Simulation summary

BaPbRu2O6 in P4/nbm by SevenNet-l3i5 (machine-learned potential) → volume 13.1 Å3/atom
ordered Sn0.2Si0.3Ge0.5 in I-4m2, -0.8% axial strain in the [110] direction by SevenNet-l3i5 (machine-learned potential) → strain energy per atom 0.325 meV/atom, uniaxial stress (+ tensile, − compressive) -0.511 GPa
ordered In0.5Al0.5P0.5As0.5 in Pmm2, P = 1 GPa by PBEsol → computed Eg (direct) 1.119 eV
AlB3P4 in P-43m by AM05 → volume 13.9 Å3/atom
AlB2-type HfB2 in P6/mmm, -1.5% axial strain in the [0001] direction by PBEsol → average transverse strain 0.303 %
Hf2Nb2MoC5 in R-3m by LDA → volume 11.1 Å3/atom
Ba2LaTaO6 in R-3, -1.5% axial strain in the [0001] direction by HSE06@PBE → computed Eg (direct) 5.470 eV
Ru4Co3 in R-3m by PBE → electronic DOS in a window of about ±0.2 eV centered on the Fermi energy 1.391 states/eV per atom, near-EF spin polarization -4.53 %, maximum local spin moment 0.949 μB
AuCu5I6 in P3m1, under biaxial strain of +2% in the (11-20) plane by MACE-MPA-0 (machine-learned potential) → strain energy per atom 4.007 meV/atom, average in-plane stress (tensile positive) 1.111 GPa
bcc Ni by LDA → density of states at the Fermi level 1.770 states/eV per atom, average vF 2.795 10⁵ m/s, near-EF spin polarization -18.79 %, maximum local spin moment 0.353 μB; vs experiment: Ni (Fm-3m): ordered moment = 0.6 μB (for Ni, reduced to saturation at 0 K)
PbFe2SnO6 in P4/mmm, P = 6 GPa by SCAN (remark: doubtful) → near-EF spin polarization 7.78 %
Pb2TiSnO6 in Pmm2 by PBE (remark: doubtful: it includes the strain energy of another functional's geometry) → ΔHf -1.81 eV atom⁻¹
PbSn2Se3 in P-3m1, -1.5% axial strain in the [0001] direction by PBEsol → computed electronic band gap 0.00 eV
HgBa2CoO4 in P4/mmm by PBEsol → volume 17.5 Å3/atom
Sn3HgSe4 in R-3m by PBEsol → volume 25.4 Å3/atom
Co3ZnF8 in P2/m, +1.5% axial strain in the [010] direction by PBE → net spin moment 0.75 μ_B/atom
A15 Ta3Ge by PBE → electronic DOS in a window of about ±0.2 eV centered on the Fermi energy 1.120 states/eV per atom
VSe in Cmcm, P = 8 GPa by PBEsol → computed electronic band gap 0.00 eV
ordered Cd0.75Zn0.25Se0.5Te0.5 in P3m1 by PBE → elastic tensor component C44 12.29 GPa, Poisson's ratio (Hill) 0.346, longitudinal sound velocity vl (polycrystalline) 3.277 km/s, transverse wave speed cT in a polycrystalline solid 1.590 km/s, θD from elastic constants 168.8 K
Ge2SbAlTe5 in P3m1, +2% biaxial strain in (0001), no Poisson relaxation by r2SCAN → computed Eg (direct) 0.484 eV
Zr3C2N in P-31m by PET-OMat-S (machine-learned potential) → lowest optical phonon frequency at Γ (imaginary shown as negative) 183.6 cm-1
BaB2ZrO6 in R-3 by PBEsol → hole effective mass mh* harmonically averaged over directions 3.282 mₑ
Zr2N in P42/mnm by PBEsol → volume 15.7 Å3/atom
MnAl in Pm-3m by r2SCAN (remark: not the ground state) → maximum local spin moment 3.166 μB; vs experiment: MnAl (τ, P4/mmm): ordered moment = 1.94 μB (for Mn)
ZB InP, under biaxial strain of -0.5% in the (001) plane by PBE → ρ 4.599 g/cc, mean nearest-neighbour (NN) spacing 2.576 Å, shortest bond length from In to its first coordination sphere 2.576 Å, first-shell In bond distance (max.) 2.576 Å, strain component in the direction normal to (001) 0.522 %; vs experiment: unstrained InP (cubic -43m, F-43m): density = 4787 kg/m³
Mg5In in R32 by PW91 → volume 23.0 Å3/atom
CoSn-type FeSn by PBE (remark: not the ground state) → electronic DOS in a window of about ±0.2 eV centered on the Fermi energy 0.802 states/eV per atom, near-EF spin polarization -18.31 %, maximum local spin moment 1.980 μB; vs experiment: ordered moment = 1.85 μB (for Fe, at 100 K, by neutron diffraction, on a powder)
ordered In4Ge0.5Si0.5O8 in P-1 by PBEsol → computed electronic band gap 1.07 eV
Sc4CN3 in Pm-3m by PBEsol → ΔHf -1.61 eV atom⁻¹
TiCl3 in P-31m by vdW-DF-C09 → net spin moment 0.25 μ_B/atom
Ta2NbN3 in P-62m, +3% shear strain between [1-100] and [11-20] by PBEsol → mean nearest-neighbour (NN) spacing 2.078 Å, shortest bond length from N to its first coordination sphere 2.035 Å, first-shell N bond distance (max.) 2.161 Å
ferberite (FeWO4) in P2/c, ferromagnetic (001) planes stacked antiferromagnetically by PBE → net spin moment 0.00 μ_B/atom